{"formula": "Nb2CN", "sg": "R-3m", "xc": "r²SCAN", "density of states within about 0.2 eV of the Fermi level [states/eV per atom]": 0.288, "mean Fermi velocity [10⁵ m/s]": 7.720}
{"formula": "ordered Hf₀.₅Ti₀.₅Si₂", "sg": "#22", "case": "W_Ti, site fraction 1/6", "xc": "PBE", "density of states within about 0.4 eV of the Fermi level [states/eV per atom]": 0.309}
{"formula": "ordered YSc₀.₅In₀.₅N₂(010) slab", "sg": "#8", "case": "d_slab = 8.4 Å", "xc": "MACE-MPA-0 (machine-learned potential)", "surface energy [J/m2]": 1.9}
{"formula": "Mg₂SnBr₆", "sg": "#12", "xc": "PBE+D3(BJ)", "hole mass (harmonic mean over directions) [m_e]": 0.947}
{"formula": "Sn₃ZnO₄", "sg": "#38", "case": "atomically thin sheet, number of layers: 2", "xc": "PBE+D3", "electron effective mass [m_e]": 0.48}
{"formula": "Ca2Sn", "sg": "P63/mmc", "xc": "PBE", "volume [Å³/atom]": 30}
{"formula": "AuBe(001) slab", "sg": "#198", "case": "d_slab = 11.6 Å", "xc": "PBE", "density of states within about 0.2 eV of the Fermi level [states/eV per atom]": 0.196}
{"formula": "ordered Sn₀.₂₅Si₀.₂₅Ge₀.₅", "sg": "#8", "xc": "PET-OMAD-S (machine-learned potential)", "volume [Å³/atom]": 25}
{"formula": "In₂NSb(112̄0) slab", "sg": "#160", "case": "d_slab = 3.9 Å", "xc": "PBEsol", "ionization potential [eV]": 5.0}
{"formula": "PtSeTe", "sg": "#156", "xc": "PBE+D3(BJ)", "density of states within about 0.2 eV of the Fermi level [states/eV per atom]": 0.335}
{"formula": "ordered Sn₀.₂₅Ge₀.₂₅Si₀.₅O₂", "sg": "#1", "xc": "SevenNet-l3i5 (machine-learned potential)", "bulk modulus [GPa]": 12}
{"formula": "ordered RuGe₀.₅Si₀.₅", "sg": "#4", "expt.": "RuGe0.5Si0.5 (alloy, P213): band gap 0.2 eV (electrical transport)", "xc": "PBE", "remark": "doubtful: the gap is so narrow that the bands may be crossed or inverted", "calculated band gap [eV]": 0.1}
{"formula": "ordered Ge₀.₄Si₀.₆(001) slab", "sg": "#12", "case": "5.3 Å layer with hydrogen surface passivation", "xc": "LDA", "ionization potential [eV]": 5.2}
{"formula": "Hg2Ba4CoCuO8", "sg": "I4/mmm", "xc": "PET-OMat-S (machine-learned potential)", "bulk modulus [GPa]": 62}
{"formula": "zinc blende AlP(110) slab", "case": "d_slab = 3.9 Å", "xc": "r2SCAN+D3(BJ)", "electron affinity [eV]": 3.7}
{"formula": "MgVPBr", "sg": "#123", "case": "neutral antisite vanadium on the magnesium sublattice, pure-element reservoirs, 32-atom supercell", "xc": "PBE", "formation energy [eV]": 1.1}
{"formula": "AlInGa4As6", "sg": "Cm", "xc": "PBEsol+D3(BJ)", "electron effective mass [m_e]": 0.03}
{"formula": "ordered ZrGe₀.₅Si₀.₅O₄", "sg": "#82", "case": "Ge_Zr× (site 2 of 2), pure-element reservoirs, 24-atom supercell", "xc": "PBEsol", "formation energy [eV]": 8.2}
{"formula": "K₂Au₂GeSe₄", "case": "(010)-oriented film, ~10 Å thick, indexed on the ordered crystal's axes", "xc": "HSE06@PBE", "calculated band gap [eV]": 2.3}
{"formula": "Pt₃SSe₅", "sg": "#156", "case": "Cl_Se (site 4 of 5), dopant: Cl, 20%", "xc": "PBE+D3(BJ)", "density of states within about 0.4 eV of the Fermi level [states/eV per atom]": 0.440}
{"formula": "InAlN2", "sg": "P3m1", "case": "S substituting for N (next to 4 In), 25% S", "xc": "r²SCAN", "lattice constant a [Å]": 3.349, "lattice constant c [Å]": 12.06, "mean distance from the doped site to its 4 nearest neighbours [Å]": 2.555, "change in volume per atom [%]": 13.10}
{"formula": "yuanjiangite (AuSn)", "xc": "PBEsol+D3(BJ)", "density of states within about 0.2 eV of the Fermi level [states/eV per atom]": 0.317, "mean Fermi velocity [10⁵ m/s]": 11.42}
{"formula": "ordered In₀.₅Ga₀.₂₅Al₀.₂₅N", "sg": "#156", "xc": "HSE06@PBE", "calculated band gap [eV]": 1.5}
{"formula": "NbTiO4", "sg": "I-4m2", "xc": "r²SCAN", "magnetic moment [μB/atom]": 0.1}
{"formula": "wurtzite GaN", "sg": "#186", "expt.": "volume 11.52 Å³/atom (diffraction)", "xc": "Tersoff (force field)", "volume [Å³/atom]": 11}
{"formula": "W2MoSi6", "sg": "C222", "case": "(001) surface, 6.6 Å film", "xc": "r²SCAN", "work function [eV]": 4.1}
{"formula": "SiGe", "sg": "Amm2", "case": "under -1.2% of biaxial strain in the (100) plane ({110} on the underlying cubic axes)", "expt.": "Si0.5Ge0.5 (alloy, amorphous): optical gap 1.43 eV (film, hydrogenated a-Si,Ge:H, about 50 at.% Ge, magnetron sputtered, Tauc plot)", "xc": "HSE06@PBE", "calculated widest gap near the Fermi level [eV]": 0.903, "calculated gap between filled and empty levels [eV]": 0.903}
{"formula": "PbSe", "sg": "#63", "case": "atomically thin sheet, number of layers: 2", "expt.": "PbSe (Fm-3m): electron affinity 4.2 eV", "xc": "HSE06@PBE", "electron affinity [eV]": 3.2}
{"formula": "Li2Cu2SeTe", "sg": "P4mm", "case": "Bi substituting for Te, 1 in 4", "xc": "LDA", "calculated gap between filled and empty levels [eV]": 0.000}
{"formula": "ordered Ga₀.₂₅Al₀.₇₅N(112̄0) slab", "sg": "#156", "case": "d_slab = 4.7 Å", "xc": "PET-MAD-S 1.6+D3(BJ) (machine-learned potential)", "surface energy [J/m2]": 2.6}
{"formula": "TiVC₂(110) slab", "sg": "#123", "case": "d_slab = 6.3 Å", "xc": "PBEsol", "mean distance to the nearest neighbour [Å]": 2.048, "distance between the film's outermost nuclei [Å]": 4.287, "shortest distance between two atoms [Å]": 1.942}
{"formula": "MgLaGa", "sg": "#157", "xc": "r²SCAN", "density of states within about 0.4 eV of the Fermi level [states/eV per atom]": 0.420}